Simulation summary

- Ti<sub>3</sub>VAl<sub>2</sub>C<sub>2</sub> (space group P3m1): GGA-PBEsol volume per atom 13.1 Å³/atom
- bcc tantalum, +2% [001] uniaxial strain: GGA-PBEsol volume per atom 17.8 Å³/atom [expt.: unstrained Ta (Im-3m): volume 18.01 Å³/atom (diffraction)]
- YWO<sub>4</sub> (space group Cmmm), (001)-plane biaxial strain: -2%: PET-OMAD-S (machine-learned potential) volume per atom 12.6 Å³/atom
- CaCuBN (space group P4/nmm): GGA-PBEsol volume per atom 12.0 Å³/atom
- 3R-tantalum disulfide, (0001)-plane biaxial strain: +1%: rVV10 volume per atom 20.3 Å³/atom [expt.: unstrained TaS2 (Fmm2): volume 35.06 Å³/atom (diffraction)]
- ZrAg<sub>5</sub>Sb (space group P4/mmm): PET-MAD-S 1.6 (machine-learned potential) volume per atom 20.9 Å³/atom
- BAl<sub>2</sub>As<sub>3</sub> (space group P3m1): r2SCAN-L volume per atom 19.9 Å³/atom
- InGa<sub>2</sub>Al<sub>3</sub>As<sub>6</sub> (space group P3m1): HISS+SOC volume per atom 23.4 Å³/atom
- molybdenum tetraphosphide (space group C2/c): optB88-vdW volume per atom 16.8 Å³/atom
- Ir<sub>3</sub>InAl<sub>2</sub> (space group P4/mmm): HSE12s volume per atom 14.3 Å³/atom
- Al<sub>3</sub>SiCN<sub>3</sub> (space group Pm): GGA-PBEsol volume per atom 10.5 Å³/atom
- ZnMoN<sub>2</sub> (space group P6<sub>3</sub>/mmc), (0001)-plane biaxial strain: -0.5%: SevenNet-0 (machine-learned potential) volume per atom 9.6 Å³/atom
- fluorite cadmium fluoride (space group Fm-3m): GGA-PBEsol volume per atom 13.1 Å³/atom [expt.: volume 13.03 Å³/atom (diffraction)]
- Ti<sub>2</sub>SnS<sub>6</sub> (space group P-3m1): rVV10 volume per atom 21.0 Å³/atom
- WNi<sub>2</sub>Cu (space group P4/mmm): GGA-PBEsol volume per atom 11.9 Å³/atom
- Pt<sub>3</sub>Ag<sub>2</sub>Cu (space group P-3m1), -2% [11-20] uniaxial strain: PET-MAD-S 1.6 (machine-learned potential) volume per atom 15.2 Å³/atom